crystal & space group & system & method & calculated VBM–CBM gap [eV] & experimental value \\
\hline
MgSnO$_2$ & - & freestanding sheet, -2% biaxial strain in its plane & GGA-PBEsol & 2.13 & - \\
Co$_6$PtFe & P4/mmm & +3.6% shear strain between [001] and [100] & GGA-PBEsol & 0.00 & - \\
ordered Cs$_{0.5}$Rb$_{0.5}$ & P4/mmm & +3% biaxial strain in the (100) plane, other dimensions held & LDA & 0.00 & - \\
ZrSSe & C2/m & +1.5% uniaxial strain along [010] & HSE06@PBE & 1.23 & ZrSSe (P-3m1): band gap = 1.46 eV (single crystal, n-type, approximate) \\
RuAl$_2$ & P-3m1 & on the lattice of Al2Cu & r²SCAN & 0.00 & unstrained RuAl2 (Fddd): band gap = 0.3 eV (polycrystal, 95% dense, Arrhenius fit of resistivity above 500 K) \\
Ge$_2$N$_2$O & Cmc2$_1$ & +2% biaxial strain in the (100) plane, other dimensions held & revPBE & 2.39 & - \\
ordered WS$_{1.5}$Se$_{0.5}$ & Cm & -1.5% uniaxial strain along [010], other dimensions held & GFN1-xTB (tight binding) & 1.61 & - \\
ordered CsCl$_{0.5}$Br$_{0.5}$ & R-3m & - & GW (G₀W₀@PBE) & 6.97 & - \\